| Compound | Space group | Method | Result | measured |
|---|---|---|---|---|
| Cs3FeO3 | P21/c | HSE06 | magnitude of the largest Fe magnetic moment within atomic spheres 3.71 μ_B; magnitude of the largest O magnetic moment within atomic spheres 0.21 μ_B | - |
| Cs2O6PuY | Fm-3m | r2SCAN | first-neighbor distance r(Pu–O) 2.03 Å; first-neighbor distance r(Y–O) 2.33 Å; first-neighbor distance r(Cs–O) 3.09 Å | - |
| CoTi2O2(PO4)2 | P21/c | r²SCAN+U | shear modulus μ 57.1 GPa; Young modulus 145 GPa; Poisson coefficient 0.27; ρ 3.60 g/cm³; bulk modulus under hydrostatic loading 96.7 GPa; universal anisotropy index A^U 0.73 | - |
| In2NbPt9 | P4/mmm | r2SCAN | imaginary part of the interband dielectric function at 3 eV 20; imaginary part of the interband dielectric function at 5 eV 6.8 | - |
| F4H6N2Si | P21/c | r²SCAN+rVV10 | ΔE(VB1–VB2) 0.01 eV | - |
| Pd5Pt4Si4 | I4/m | r2SCAN | imaginary part of the interband dielectric function at 0.5 eV 49; imaginary part of the interband dielectric function at 0.75 eV 46; imaginary part of the interband dielectric function at 1 eV 40; imaginary part of the interband dielectric function at 1.25 eV 37; imaginary part of the interband dielectric function at 1.5 eV 29; imaginary part of the interband dielectric function at 2 eV 19 | - |
| NiGeS3 | Amm2 | r²SCAN+rVV10 | in-plane effective electron mass m*e,∥ 0.53 mₑ; electron effective mass for density of states calculations 3.5 mₑ; conduction-band effective DOS at 300 K 1.6e+20 cm^-3; energy separation between the two lowest conduction bands 2.16 eV; hole effective mass 2.1 mₑ; in-plane hole mass 1.8 mₑ | - |
| FeGeRuV | F-43m | r2SCAN | bulk elastic modulus 212 GPa | - |
| AlMn2Ta | P4/mmm | r2SCAN | size of the spin moment per manganese atom with spin-orbit interaction included 2.81 μ_B; size of the spin moment per tantalum atom with spin-orbit interaction included 0.80 μ_B; total spin moment (SOC included) 4.18 μB per formula unit | - |
| CNSbTi3 | P-3m1 | r2SCAN | shear modulus μ 80.8 GPa; Young modulus 210 GPa; Poisson coefficient 0.30; ρ 6.20 g/cm³; bulk modulus under hydrostatic loading 175 GPa; universal anisotropy index A^U 0.11 | - |
| Ag2AsBaTe4 | I222 | r²SCAN+rVV10 | volume per atom 32.0 Å³ per atom | - |
| Ba3Zn5 | P63/mmc | r2SCAN | number of electrons in occupied 5p states per Ba atom 6.0; centroid of the occupied Ba 5p PDOS (EF = 0) -14.28 eV; number of electrons in occupied 3d states per Zn atom 10; centroid of the occupied Zn 3d PDOS (EF = 0) -7.21 eV | - |
| TiAgSn | P63/mmc | r2SCAN | volume per atom 19.0 Å³ per atom | - |
| NaAg2Cl4 | Imma | r²SCAN+rVV10 | R at λ = 450 nm 5 %; R at λ = 550 nm 5 %; R at λ = 633 nm 6 %; R at λ = 650 nm 7 % | - |
| Br6CsIn3Tl2 | C2/m | r²SCAN+rVV10 | electron effective mass for density of states calculations 0.64 mₑ; conduction-band effective DOS at 300 K 1.3e+19 cm^-3; energy separation between the two lowest conduction bands 0.32 eV; hole effective mass 0.81 mₑ; mdh* 0.89 mₑ; NV (300 K) 2.1e+19 cm^-3 | - |
| Na3Sc2Te6Y | C2/m | r²SCAN+rVV10 shifted to the HSE06 gap | static index of refraction (electronic only) 2.69; optical dielectric constant 7.23; real part of the complex refractive index at 589 nm 3.15; long-wavelength birefringence 0.228; birefringence at 589 nm 0.511; direct absorption onset at α = 1 μm⁻¹ 2.32 eV | - |
| MnPt9Ti2 | P4/mmm | r2SCAN | size of the Mn NMR quadrupolar coupling CQ 7.18 MHz; highest pure quadrupole resonance frequency of manganese 2.15 MHz | - |
| InLa2Rh3 | R-3m | r2SCAN | In-site Vzz -14.0 ×10²¹ V/m²; EFG asymmetry (In) 0.00; size of the In NMR quadrupolar coupling CQ 262 MHz; highest pure quadrupole resonance frequency of indium 43.7 MHz | - |
| HgH2S | C2/m | r²SCAN+rVV10 | electron mass parallel to the a-axis 0.12 mₑ; electron m* (∥ b) 0.74 mₑ; effective mass of electrons along the crystallographic c axis 1.4 mₑ | - |
| RbKPb2Sb2 | P3m1 | r²SCAN+rVV10 | E_form -0.41 eV atom⁻¹ | - |
| CaIn4SrY2 | R-3m | r2SCAN | bulk elastic modulus 47 GPa | - |
| Rh5Si2Y3 | P4/mbm | r2SCAN | wavelength of the dip in R(λ) 410 nm; R at the reflectance dip 34 % | - |
| Sr3CdPtO6 | R-3c | HSE06 | calculated E_gap 3.74 eV | - |
| NiSO3·6H2O | R3 | r²SCAN+U+rVV10 | effective mass of holes in the a–b plane 17 mₑ; effective hole mass along the crystallographic c axis 25 mₑ | - |
| RbPbSbBr6 | P312 | r²SCAN+rVV10 | convex hull distance ΔE_hull 54 meV/atom; cohesive energy 2.80 eV atom⁻¹; ρ 4.25 g/cm³; formation energy with SOC -1.028 eV atom⁻¹ | - |
| IrNb | Pmma | r2SCAN | volume per atom 15.9 Å³ per atom | IrNb (P4/mmm): volume = 15.66 Å³/atom (diffraction) |
| C2H16N4O18P2U2 | P-1 | r²SCAN+rVV10 | effective mass of holes at 6° to the a-axis 5.6 mₑ; mh* (12° from b*) 19 mₑ | - |
| Zr2CuGe | P21/m | r2SCAN | size of the Ge NMR quadrupolar coupling CQ 4.13 MHz; highest pure quadrupole resonance frequency of germanium 0.675 MHz | - |
| PdS2O7 | P21/c | r2SCAN | effective mass of holes at 2° to the a-axis 3.6 mₑ; hole effective mass along b 6.9 mₑ; mh at 2° to the (001) plane normal 30 mₑ | - |
| AuFeY2 | P4/mmm | r2SCAN | σ_abs/V for a small spherical nanoparticle in water at λ = 400–700 nm 23 μm²/μm³; σ_abs/V for a small spherical nanoparticle in water at λ = 700–1350 nm 6.4 μm²/μm³ | - |
| Sc2MgRh2 | Immm | r2SCAN | E_form -0.74 eV atom⁻¹ | - |
| FrBi(SO4)2 | R-3 | r²SCAN with spin–orbit coupling | spin splitting ΔEVB 0.00 meV; spin-splitting coefficient αVB 0.00 eV Å; conduction-band spin splitting 0.00 meV; CB spin-splitting coefficient α 0.00 eV Å | - |